compound  space group  case  functional  remark  result  expt.
Hf2PdCu2 (1 0 0) surface  P4/mbm  d_slab = 10.2 Å  DFT (PBEsol)  -  surface energy 2.0 J/m²  -
WMo3Cu2Al10  Cmmm  neutral Cu-on-Mo antisite defect (next to 12 Al), 32 atoms per supercell  HSE06 hybrid DFT  -  density of states within about 0.4 eV of the Fermi level 0.154 states/eV per atom  -
Y2Ni4CuP3  P-4m2  neutral vacant P site (5-fold site), 40 atoms per supercell  HSE06 hybrid DFT  -  density of states within about 0.4 eV of the Fermi level 0.314 states/eV per atom  -
PbSO3  P21/m  -  DFT (PBEsol)  -  volume 14 Å³ per atom  volume 14.77 Å³/atom (diffraction)
CsRbCu2F6  I422  -  PET-MAD-S 1.6 (machine-learned potential)  -  volume 15 Å³ per atom  -
CaAg2GeF8  Cmmm  -  DFT (PBEsol)  -  lowest optical phonon at the zone centre (negative if imaginary) 13.11 cm⁻¹  -
MnFeSn4  I422  (100) surface, 6.5 Å film  DFT (PBEsol)  -  mean distance to the nearest neighbour 2.582 Å; distance between the film's outermost nuclei 5.338 Å; shortest distance between two atoms 2.546 Å  -
SnSi6CGe6  P1  -  GFN1-xTB (tight binding)  -  density of states within about 0.4 eV of the Fermi level 0.097 states/eV per atom  -
Fe3AlGe  R-3m  -  r2SCAN meta-GGA  doubtful  formation energy -0.1 eV per atom  -
SrGeV2O8 (1 0 0) surface  C2/m  d_slab = 12.6 Å  DFT (PBEsol)  -  surface energy 1.7 J/m²  -
RhAg2F8 (1 0 0) surface  C2/m  d_slab = 14.5 Å  HSE06 hybrid DFT  doubtful: it includes the strain energy of another functional's geometry  surface energy 0.3 J/m²  -
NbNi2Al3 (1 1 0) surface  P4/mmm  d_slab = 8.1 Å  HSE06 hybrid DFT  -  density of states within about 0.2 eV of the Fermi level 0.405 states/eV per atom  -
Ca2MgAu  P4/mmm  neutral vacant Mg site, 32 atoms per supercell  HSE06 hybrid DFT  -  density of states within about 0.4 eV of the Fermi level 0.587 states/eV per atom  -
SrHN (1 1 0) surface  I4mm  d_slab = 13.2 Å  DFT (PBEsol)  -  surface energy 0.2 J/m²  -
Ta5WAl2C4  P-3m1  neutral interstitial B, relative to the pure elements, supercell of 48 atoms  r2SCAN meta-GGA  -  formation energy 1.9 eV  -
PdNiCu  I4mm  -  DFT (PBEsol)  without LO-TO splitting  highest zone-center phonon 252 cm⁻¹  -